According to HSE06@PBE, a (11-20) slab of ordered Mg0.5Zn0.5O (space group P3m1) (4.9 Å thick film) has a calculated smallest valence-to-conduction band gap at the same k-point of 3.871 eV. In experiments on Mg0.5Zn0.5O (alloy, P63mc), the band gap is 4.5 eV (film).
At the DFT-PBE level, YScN2 (space group C2/m) shows a bulk modulus B0 of 172 GPa.
At the DFT-PBE level, Ti3CN2 (space group P-3m1) shows an enthalpy of formation of -1.46 eV/atom.
According to DFT-PBE, ordered Hf0.6Zr0.4C (space group R-3m) has a bulk modulus B0 of 233 GPa.
At the DFT-PBEsol level, a (110) slab of RuNi (space group P4/mmm) (7.3 Å thick film) shows a specific surface energy of 2.94 J/m2.
At the DFT-PBEsol level, CaLi2 (space group I41/amd) shows a calculated Eg of 0.00 eV.
According to DFT-PBEsol, the In(Ga) defect (site 1 of 4) in Ga6AsSb5 (space group Pmm2) (1 of 12 replaced) has a lattice parameter a of 4.295 angstrom, a lattice parameter b of 12.93 angstrom, a c lattice constant of 6.057 angstrom, an avg. dopant–NN distance (4 neighbors) of 2.778 angstrom and a ΔV/V (per-atom volumes) of 1.709 %.
At the DFT-PBE level, the V(P) (q = 0) defect (site 5 of 6) in GaAl5P6 (space group Cm) (36-atom supercell) shows a mean outward NN displacement Δr around the defect of -0.174 angstrom and a maximum host-atom displacement Δr_max of 0.223 angstrom.
At the DFT-r2SCAN level, Si substituting for Sb (site 1 of 6) in TaNb5Sb6 (space group Cm) (5.56% Si) shows a lattice parameter a of 12.79 angstrom, a lattice parameter b of 3.691 angstrom, a c lattice constant of 11.16 angstrom, an avg. dopant–NN distance (6 neighbors) of 2.659 angstrom and a ΔV/V (per-atom volumes) of -1.121 %.
At the revPBE level, PdAu (space group R-3m) shows a calculated Eg of 0.00 eV.
At the RPBE level, ScAlN2 (space group C2/m) (remark: doubtful: it includes the strain energy of another functional's geometry) shows an enthalpy of formation of -1.29 eV/atom.
At the MACE-MPA-0 (machine-learned potential) level, the Au(i) (q = 0) defect in SrAu2O4 (space group I41/a) (supercell size: 28 atoms, reference: pure elements) shows an energy of formation of 3.39 eV.
According to DFT-r2SCAN, ordered In0.5Ga0.5P0.5As0.5 (space group I212121) has a calculated widest DOS gap near the Fermi level EF of 0.985 eV and a calculated gap between the highest occupied and lowest unoccupied levels of 0.985 eV.
According to HSEsol, gamma-silicon nitride has a calculated widest DOS gap near the Fermi level EF of 4.575 eV and a calculated gap between the highest occupied and lowest unoccupied levels of 4.575 eV. Experiment gives it a band gap of 4.85 eV (powder, soft X-ray emission and absorption).
At the DFT-PBEsol level, the Sn(As) defect in MnP-type cobalt arsenide (1 of 16 replaced) shows a density of states N(E) averaged over approximately EF ± 0.4 eV of 0.595 states/eV per atom, a M_tot per cell of 2.782 μ_B and a largest single-site spin moment (m_max) of 0.234 μ_B.
At the DFT-PBEsol level, a neutral Ge vacancy in Mg2GeO4 (space group Fd-3m) (28-atom cell, from the pure elements) (remark: doubtful: the cell, or its vacuum, may be too small for this result) shows an energy of formation of 12.46 eV.
At the LAK level, the Sb(Cd) defect in a sheet of cadmium chloride (with 25% antimony) shows an electron affinity χ of 3.92 eV.
According to DFT-PBE, a (110) slab of chalcopyrite copper indium sulfide (5.9 Å thick film) has an electron affinity χ of 4.31 eV. As measured, CuInS2 (chalcopyrite, I-42d) has an electron affinity of 4.04 eV.
According to DFT-PBEsol, ordered MgS0.6Se0.4 (space group Cm) has a lattice parameter a of 13.53 angstrom, a lattice parameter b of 4.077 angstrom, a c lattice constant of 9.982 angstrom, a mass per unit volume of 2.607 g/cc, a mean nearest-neighbor separation of 2.471 angstrom and a ∠(a, c) of the conventional cell of 119.7 deg.
At the MACE-MPA-0 (machine-learned potential) level, the V(N) (q = 0) defect (next to 1 Al and 3 Ga) in ordered Ga0.5Al0.5N (space group P3m1) (supercell size: 36 atoms, reference: pure elements) shows an energy of formation of 3.69 eV.
At the DFT-PBEsol level, a (110) slab of ordered Ti0.5Zr0.5N (space group P4/mmm) (11.0 Å thick film) shows a density of states N(E) averaged over approximately EF ± 0.2 eV of 0.432 states/eV per atom.
At the DFT-PBE level, the (111) surface of L12 MnZn3 (space group Pm-3m) (4.4 Å film) (remark: not the ground state) shows a density of states N(E) averaged over approximately EF ± 0.2 eV of 0.552 states/eV per atom and a largest single-site spin moment (m_max) of 3.402 μ_B.
According to PBE0@PBE, the Cd(Mg) defect (site 1 of 2) in Mg2ZnO3 (space group C2/m) (1 of 12 replaced) has a calculated widest DOS gap near the Fermi level EF of 4.773 eV and a calculated gap between the highest occupied and lowest unoccupied levels of 4.773 eV.
At the DFT-PBE level, Cs4PBr (space group R-3m) (remark: without LO-TO splitting) shows a top zone-centre optical mode of 169 cm⁻¹.
At the DFT-r2SCAN level, the V(Si) (q = 0) defect in ordered Ge0.5SiSn0.5C (space group I-4m2) (supercell size: 30 atoms, reference: pure elements) shows an energy of formation of 0.83 eV.
At the DFT-PBEsol level, Co3Cu (space group C2/m) shows a lattice parameter a of 4.257 angstrom, a lattice parameter b of 2.457 angstrom, a c lattice constant of 8.238 angstrom, a mass per unit volume of 9.404 g/cc, a mean nearest-neighbor separation of 2.434 angstrom and an avg. distance from Co to its 12 NNs of 2.459 angstrom.
According to DFT-PBEsol, zinc blende cadmium telluride (space group F-43m) (remark: doubtful) has an atomic volume of 34.2 A^3/atom. In experiments on it, the volume is 34.01 Å³/atom (diffraction).
At the DFT-r2SCAN level, a neutral Cd vacancy in Na2SrCdSb2 (space group Pmc21) (24-atom cell) shows a calculated widest DOS gap near the Fermi level EF of 0.722 eV and a calculated gap between the highest occupied and lowest unoccupied levels of 0.000 eV.
At the DFT-r2SCAN level, a (110) slab of beta-cristobalite silica (space group I-42d) (10.7 Å thick film) (remark: doubtful: it includes the strain energy of another functional's geometry) shows a specific surface energy of 2.14 J/m2. Measurements on SiO2 (phase not stated) find a mean surface energy of 0.307 J/m² (silica).
At the DFT-PBE level, Na3BN2 (space group P21/c) shows an enthalpy of formation of -0.52 eV/atom.
At the DFT-PBE level, a (100) slab of PdPtS2 (space group P2/m) (21.4 Å thick film) shows a mean nearest-neighbor separation of 2.318 angstrom, a geometric slab thickness excluding atomic radii of 19.73 angstrom and a minimum distance between any two atoms of 2.266 angstrom.
According to DFT-PBE, the Ta(Zr) defect (site 2 of 2) in ordered ZrGe0.5Si0.5O4 (space group I-4) (1 of 4 replaced) has a M_tot per cell of 1 μ_B and a largest single-site spin moment (m_max) of 0.679 μ_B.